Computed values

1. Nb3MoRu2 (P4/mmm), -1.5% uniaxial strain along [001]: DFT-PBEsol energy relative to the unstrained cell 3.414 meV/atom, uniaxial stress, positive in tension -4.473 GPa
2. half-Heusler TiNiGe (F-43m, cubic), +2.4% [111] uniaxial strain, lateral dimensions fixed: HSEsol computed smallest direct gap 1.710 eV, hole mass (harmonic mean over directions) 0.721 m_e, energy relative to the unstrained cell 8.068 meV/atom, uniaxial stress, positive in tension 7.314 GPa
3. Ir2PbGa2 (P63/mmc, hexagonal): MACE-MPA-0 (machine-learned potential) (remark: without LO-TO splitting) top optical phonon 176 cm-1
4. Mn2B (dimanganese boride) (I4/mcm, tetragonal), external pressure of 4 GPa: DFT-r2SCAN volume 8.5 Å³/atom; vs expt.: Mn2B (I4/mcm) at ambient pressure: volume = 9.29 Å³/atom (diffraction)
5. V2InO6 (C2/m), +2.25% biaxial strain in the (001) plane: DFT-r2SCAN lattice constant a 9.651 Å, lattice constant b 3.645 Å, lattice constant c 6.680 Å, density 4.934 g/cm³, mean distance to the nearest neighbour 1.827 Å, shortest distance from In to its first shell of neighbours 2.148 Å
6. CdCr2SnO6 (R3, rhombohedral): DD-RSH-CAM largest spin moment on one atom 2.669 μB
7. MgZn3Se4 (P3m1): DFT-PBEsol (remark: without LO-TO splitting) top optical phonon 317 cm-1
8. Cs6GaBAs4 (C2): DFT-HSE06 lattice constant a 10.84 Å, lattice constant b 10.15 Å, lattice constant c 9.954 Å, density 3.775 g/cm³, mean distance to the nearest neighbour 2.829 Å, β of the conventional cell 108.9 °